First-principles data

compound, symmetry, case, functional, remark, computed bandgap energy [eV], experimental value
CaF2, Fm-3m, started as Immm, r²SCAN, -, 7.98, band gap 11.8 eV (indirect)
InAl3P3Bi, P3m1, at p = 3 GPa, GGA-PBEsol, -, 0.00, -
In4GaN5, Immm, -, HISS, -, 1.81, "Ga0.2In0.8N (alloy, P63mc): band gap 0.98 eV (film, 10 K, photoluminescence)"
LaAlTe2, Pm, "-3.6% strain along [001], no Poisson relaxation", LDA, -, 0.21, -
In2GaTeSe2, P3m1, +0.8% uniaxial strain along [11-20], TASK, -, 0.85, -
Cd3HgSSe3, Amm2, -, HSE, -, 1.05, -
Mg2Cd3S5, I-4m2, using the Mg2Cd3Se5 cell parameters, HSE, -, 2.46, -
CsH, P63/mmc, -, AM05, -, 2.11, CsH (Fm-3m): band gap 4.4 eV (at zero pressure)
TiTaZrAl5, P4/mmm, -, PBEsol+DMFT, -, 0.00, -
LaZrCo2Si2, P-3m1, (0001) plane strained biaxially by -3%, OFR2, -, 0.00, -
CdSnS2, Pmc21, on the lattice of PbSnS2, HISS+SOC, -, 0.00, -
CaBr3, P-1, on the lattice of SrBr3, HSE, -, 2.74, -
CdZn4Se4Te, Imm2, at p = 2 GPa, HSE, -, 1.68, -
titanium dioxide(B), -, under uniaxial strain of +0.5% in the [010] direction, SCAN0, -, 5.43, "TiO2 (TiO2 (B), C2/m): band gap 3.0 eV (n-type)"
lithium thioindate (LiInS2), Pmn2_1, -, HSEsol, -, 2.12, LiInS2 (Pna21): band gap 3.6 eV
KSbO2, C2/c, -, B3PW91, -, 3.37, -
YInO2S, P4mm, -, DSH, -, 3.94, -
GaAl6N3P4, R3m, -, r²SCAN, -, 0.00, -
Pd4Mg3In5, P-43m, -, GGA-PBEsol, -, 0.00, -
BaSrZn, P4/mmm, using the BaCaZn cell parameters, HSE, -, 0.00, -
Al8C2S7O, Cm, -, evGW0@r2SCAN, -, 3.65, -
CsScS2, C2/c, -, r²SCAN, -, 2.82, -
AlBP2, Pmn2_1, under uniaxial strain of +2.4% in the [001] direction, GW (G₀W₀@r2SCAN), -, 1.56, -
NaAuF2, P6_3/mmc, -, r2SCANh, -, 1.22, -
MgCd2S2Se, P1, -, GGA-PBEsol, doubtful: it relaxed to a cell whose proportions differ from the given one's by over 8%, 0.23, -
Al4NSb3, I-42m, "+4.5% strain along [110], no Poisson relaxation", GGA-PBEsol, -, 0.00, -
TiTaNb, P3m1, -, HSE, -, 0.00, -
Ti5Mo, Cmmm, on the lattice of V5Mo, HSE, -, 0.00, -
Ba2Ca4P2SbAs, I4mm, -, r2SCAN-L, -, 1.88, -
SbRh3, Pm-3m, +2.4% biaxial strain in the (001) plane, HISS, -, 0.00, -
Cs2Pb2I2Cl3Br, Amm2, +5.4% [100]/[001] shear strain, HSE, -, 2.39, -
Cu2Ga2SO3, Cm, -, optB86b-vdW, -, 0.19, -